- cristobalite-type BPO4, Sn replacing P (SnP), 1 in 5: DFT (LDA) net spin magnetic moment per cell 1 μ_B, largest local spin magnetic moment μ_spin 0.095 μ_B
- CuPt-ordered Al0.5Ga0.5As(11-20) surface (R3m), 10.2 Å film: HSE06@PBE calculated E_g^dir 1.661 eV
- ordered PbS0.5Se0.5(100) surface (P4/nmm), 6.4 Å film: TPSS calculated E_g^dir 1.175 eV; vs expt.: bulk PbS0.5Se0.5 (alloy, Fm-3m): band gap 0.33 eV (300 K)
- Bi2Te3 (R-3m), nanosheet, 1 layer: PBE+D3(BJ) electron affinity 4.32 eV; vs expt.: Bi2Te3 (R-3m): electron affinity 5.2 eV
- RuIrSi2 (P4/mmm): DFT-PBEsol (remark: doubtful: the cell is unstable against strain in DFT) elastic stiffness c11 261.1 GPa, elastic stiffness c12 360.3 GPa, elastic stiffness c13 194.3 GPa, elastic stiffness c33 435.3 GPa, elastic stiffness c44 102.3 GPa
- δ1-MoN(11-20) surface, 4.3 Å film: SevenNet-l3i5 (machine-learned potential) surface energy per unit area 1.70 J m⁻²
- HfSn3Se8 (P-3m1), nanosheet, 3 layers: HSE06@PBE calculated E_g^dir 0.938 eV
- Li2Sn5(100) surface (P4/mbm), 10.2 Å film: DFT (r2SCAN) (remark: doubtful: it includes the strain energy of another functional's geometry) surface energy per unit area 0.52 J m⁻²
- beta-SrSi2(110) surface, 6.2 Å film: PBEsol+D3 vacuum work function 3.38 eV
- PdNiSi2(010) surface (P2_1/m), 6.8 Å film: DFT-PBE (remark: doubtful) average DOS within approximately ±0.2 eV of the Fermi level 0.439 states/eV per atom
- HfZr2MoB8 (Pmmm), neutral Mo on the Zr site (MoZr) (site 1 of 2), 24-atom cell: DFT-PBEsol mean radial shift ⟨Δr⟩ of the defect's first neighbours (negative if inward) -0.028 Å, maximum host-atom displacement 0.070 Å
- MnCoSi (Pnma): r2SCAN+rVV10 magnetization M 1.23 μB/atom
- MoAl5 (R-3c), W replacing Mo (WMo), 12.5% W: rev-vdW-DF2 average DOS within approximately ±0.4 eV of the Fermi level 0.245 states/eV per atom
- CoNi(10-10) surface (R-3m), 4.9 Å film: MEAM (force field) surface energy per unit area 1.96 J m⁻²
- 312 MAX phase Ti3C2Ge, Sb replacing Ge (SbGe), 1 in 8: DFT-PBEsol average DOS within approximately ±0.4 eV of the Fermi level 0.314 states/eV per atom
- rock-salt ZrN (Fm-3m), (001) surface, 9.1 Å film: DFT-PBEsol vacuum work function 2.17 eV; vs expt.: ZrN (Fm-3m): work function 3.9 eV